Experimentally, V2O5 (Pmmn) has a highest zone-centre phonon of 992 cm⁻¹ (Raman spectroscopy). Calculations on V2O5 (vanadium pentoxide) [C2/m, #12] with r²SCAN (remark: without LO-TO splitting) yield a highest optical phonon frequency at Γ of 1053 cm-1.

Calculations on SnHPO3 (tin(II) phosphite) [Cc, #9] with r2SCAN+rVV10 (remark: without LO-TO splitting) yield a highest optical phonon frequency at Γ of 2451 cm-1.

Calculations on SrBi2Ta2O9 [Cmc21] with r2SCAN+rVV10 and r2SCAN yield a single-crystal elastic constant C11 of 104 GPa, a single-crystal elastic constant C12 of 1.2 GPa, a single-crystal elastic constant C13 of 11.7 GPa, a single-crystal elastic constant C22 of 177 GPa, a single-crystal elastic constant C23 of 73.4 GPa and a single-crystal elastic constant C33 of 173 GPa.

Calculations on K2Ni(CO3)2·4H2O [P21/c, #14] with r2SCAN+U+rVV10 (remark: without LO-TO splitting) yield a highest optical phonon frequency at Γ of 3422 cm-1.

Calculations on AgCuHgSiS4 [I-4, #82] (at 300 K) with r²SCAN yield a force from third-order IFCs as % of that from second-order IFCs at classical thermal displacements of 22, a 100 × τ_4ph⁻¹/τ_total⁻¹ for heat-carrying modes of 30 and an off-diagonal contribution to lattice thermal conductivity in percent of 19.

Calculations on Sr3Mg6In5 [Immm, #71] with r²SCAN yield a critical temperature for superconductivity with Coulomb parameter μ* = 0.10 of 2.0 K and a critical temperature for superconductivity with Coulomb parameter μ* = 0.16 of 0.80 K.

Calculations on SnGeO3 [R-3] with r²SCAN yield an ion-clamped dielectric constant of 3.88, an ionic part of the relative permittivity of 12.5, a refr. index of 1.97, an optical birefringence of 0.011, a below-bandgap Fresnel reflectance of 0.107 and an αe of 9.76 Å³ per formula unit.

Calculations on holes in CaAl12Si4O27 [P-3] with HSE06 + spin-orbit coupling (remark: The holes are so heavy that they may hop rather than move in bands, which the calculation assumes) yield a Seebeck coefficient S at T = 300 K and doping concentration 1e+18 cm⁻³ of 790 uV/K, a Seebeck coefficient S at T = 300 K and doping concentration 1e+19 cm⁻³ of 591 uV/K, a Seebeck coefficient S at T = 300 K and doping concentration 1e+20 cm⁻³ of 393 uV/K and a Seebeck coefficient S at T = 300 K and doping concentration 1e+21 cm⁻³ of 195 uV/K.

With HSE06 + spin-orbit coupling, we obtain for valence-band holes in CdGeAsP [Cc, #9] a Seebeck coefficient S at T = 900 K and doping concentration 1e+18 cm⁻³ of 613 uV/K, a Seebeck coefficient S at T = 900 K and doping concentration 1e+19 cm⁻³ of 420 uV/K, a Seebeck coefficient S at T = 900 K and doping concentration 1e+20 cm⁻³ of 245 uV/K and a Seebeck coefficient S at T = 900 K and doping concentration 1e+21 cm⁻³ of 114 uV/K.

Calculations on Nb2Ir2InSb [I-42d, #122] with r²SCAN yield a highest polar longitudinal optical phonon frequency of 245 cm-1.

With HSE06, we obtain for valence-band holes in γ-erbium trihydride a Seebeck coefficient S at T = 300 K and doping concentration 1e+18 cm⁻³ of 286 uV/K, a Seebeck coefficient S at T = 300 K and doping concentration 1e+19 cm⁻³ of 165 uV/K and a Seebeck coefficient S at T = 300 K and doping concentration 1e+20 cm⁻³ of 47 uV/K.

Calculations on Zn3(BO3)2 [P-1] with r²SCAN yield a conduction-band Fröhlich electron–phonon coupling constant of 2.09, a polaron binding energy for electrons of 127 meV, an effective mass of the electron polaron of 0.67 m_0 and a mean LO phonon frequency ωLO of 59 meV.

Calculations on 6H-Ba3ZnIr2O9 with r²SCAN yield a magnetic moment per atom of 0.00 μ_B/atom.

With r²SCAN, we obtain for Lu7YO12 [I212121] (at 300 K) a median heat-carrier MFP of 150 nm, a thermal-conductivity-weighted median phonon group velocity of 2.6 km/s and a median τph (heat carriers) of 52 ps.

With r2SCAN+rVV10, we obtain for Rb2Te2 [P-62m] (remark: without LO-TO splitting) a highest optical phonon frequency at Γ of 178 cm-1.

Calculations on NiPt3 [Cmmm, #65] with GGA-PBEsol yield a resistivity at 300 K with current parallel to a of 7.1 μΩ·cm, a ρb(300 K) of 8.1 μΩ·cm and a c-axis resistivity at 300 K of 6.5 μΩ·cm.